DFT results

We ran LAK on WSn2SiO8 in No. 160 (remark: doubtful: it includes the strain energy of another functional's geometry) and found that its heat of formation is -2.01 eV atom⁻¹. When 2H-WS2 in No. 194 is calculated with GW (G₀W₀@PBE), the calculated bandgap energy is 1.51 eV. As measured, it has a band gap of 1.35 eV (indirect). We ran DFT (PBE) on Zr2CN in No. 227 and found that its volume per atom is 12.6 Å³/atom. When HfTiGeSi3 in C2 (-1.6% biaxial strain in the (010) plane) is calculated with PET-OMat-S (machine-learned potential), the volume per atom is 15.4 Å³/atom. When Mg2Zn3O5 in R3m is calculated with PBE+D3(BJ), the calculated bandgap energy is 1.31 eV. When Zn0.6Mg0.4O (alloy, wurtzite, P63mc) is measured, the optical gap is 4.35 eV (film, 298 K, approximate, excitonic absorption edge, barrier layers, optical transmittance). We ran DFT (LDA) on Pb5Ge3O8 in Cm (-3% biaxial strain in the (010) plane, other dimensions held) and found that its calculated bandgap energy is 0.65 eV. When ScMgSe2I in No. 119 is calculated with DFT (PBEsol), the a-axis length is 4.261 Å, the cell parameter along the c axis is 15.94 Å, the density is 4.066 g/cm^3, the average nearest-neighbor distance is 2.650 Å, the shortest I–X distance (X in the first shell) is 3.013 Å and the first-shell I bond distance (max.) is 3.013 Å. When wurtzite AlP in P63mc is calculated with DFT (PBE), the bulk elastic modulus is 83 GPa. Experiment gives AlP (F-43m) a bulk modulus of 95 GPa. We ran DFT (PBE) on ZrN in No. 194 ((10-10) plane strained biaxially by +2.25%, remaining dimensions unchanged) and found that its lowest zone-centre optic mode frequency (negative when imaginary) is 148.1 1/cm. When hexagonal NiMg2 in No. 180 is calculated with DFT (r2SCAN), the DOS within ~0.4 eV of EF is 0.484 states/eV per atom. When SiHfCN in No. 123 is calculated with MACE-MPA-0 (machine-learned potential), the isotropic shear modulus μ (Hill approximation) is 103.1 GPa, the Young's modulus (Voigt–Reuss–Hill average) is 270.6 GPa, the elastic constant C11 is 537.7 GPa, the elastic constant C12 is 156.4 GPa, the elastic constant C13 is 160.5 GPa and the elastic constant C33 is 264.2 GPa. We ran DFT (PBE) on Co6WTa in No. 187 (magnetic ordering: ferromagnetic) and found that its volume per atom is 11.8 Å³/atom. When ZrW2N3 in I4/mmm is calculated with DFT (PBEsol), the volume per atom is 10.5 Å³/atom. When epsilon-FeSi-type NiSi is calculated with DFT (PBEsol), the volume per atom is 11.1 Å³/atom. Experiment gives NiSi (Pnma) a volume of 12.15 Å³/atom (diffraction). We ran vdW-DF on ordered Ta0.5Nb0.5N in No. 51 (remark: doubtful: it includes the strain energy of another functional's geometry) and found that its heat of formation is -1.26 eV atom⁻¹. When WP2 in C2/m (-1.2% uniaxial strain along [001]) is calculated with DFT (r2SCAN), the a-axis length is 8.489 Å, the unit-cell parameter b is 3.203 Å, the cell parameter along the c axis is 7.385 Å, the density is 9.292 g/cm^3, the average nearest-neighbor distance is 2.380 Å and the shortest W–X distance (X in the first shell) is 2.449 Å. In experiments on WP2 (alpha, monoclinic OsGe2-type, C2/m), a = 8.49, b = 3.162, c = 7.456 Å (single crystal, single-crystal X-ray diffraction, on the paper's own axes). In experiments on unstrained WP2 (α, C2/m), the density is 9.3 g/cm³. We ran PBE+D3(BJ) on ReMoS2Te2 in No. 187 (at p = 1.5 GPa) and found that its DOS within ~0.2 eV of EF is 0.379 states/eV per atom. When K2SbNbO6 in No. 225 is calculated with DFT (r2SCAN), the heat of formation is -2.26 eV atom⁻¹. When BeMgO2 in P3m1 is calculated with SevenNet-0 (machine-learned potential), the isotropic shear modulus μ (Hill approximation) is 49.92 GPa, the Young's modulus (Voigt–Reuss–Hill average) is 133.4 GPa, the elastic constant C11 is 195.6 GPa, the elastic constant C12 is 109.1 GPa, the elastic constant C13 is 83.97 GPa and the elastic constant C33 is 289.5 GPa. When ZrSrO3 in No. 62 is calculated with PBE0@PBE, the calculated bandgap energy is 6.37 eV. We ran PBE+rVV10L on ordered Ta0.25Nb0.75Te2 in No. 156 and found that its DOS within ~0.4 eV of EF is 0.708 states/eV per atom. We ran hybrid DFT (HSE06) on HfSSe in No. 11 ([001] axis strained uniaxially by -1.6%) and found that its calculated minimum direct energy gap is 1.388 eV. When Pt in No. 225 is calculated with DFT (r2SCAN), the volume per atom is 15.4 Å³/atom. Experiment gives Pt (Fm-3m) a volume of 15.09 Å³/atom (diffraction). When SnAu2InAg in No. 156 (at p = 4 GPa) is calculated with revPBE, the DOS within ~0.2 eV of EF is 0.328 states/eV per atom.